Formula; Symmetry; System; expt.; Method; Result
FeGe2; I4/mcm; +1.5% shear strain between [110] and [001]; unstrained FeGe2 (tetragonal Al2Cu type, I4/mcm): ordered moment 1.2 μB (for Fe); r²SCAN; "electronic density of states near the Fermi level (within about 0.2 eV) 0.401 states/eV per atom; spin polarization ratio near the Fermi energy -8.40 %; maximum local spin moment 1.962 Bohr magnetons"
Ta3Al4; I4/mmm; -; -; PET-OMAD-S (machine-learned potential); "C11 119.1 GPa; C12 159.4 GPa; C13 123.6 GPa; C33 200.2 GPa; C44 88.05 GPa"
Nb6Ti7; R-3m; at the lattice parameters of Nb6Mn7; -; GGA-PBEsol; electronic density of states near the Fermi level (within about 0.4 eV) 0.948 states/eV per atom
W3Ti2Si2C7; R3m; +1% strain applied along the [0001] axis; -; GGA-PBEsol; "electronic density of states near the Fermi level (within about 0.4 eV) 0.406 states/eV per atom; ΔE vs. the undeformed cell 1.079 meV atom⁻¹; uniaxial tensile stress (negative in compression) 2.588 GPa"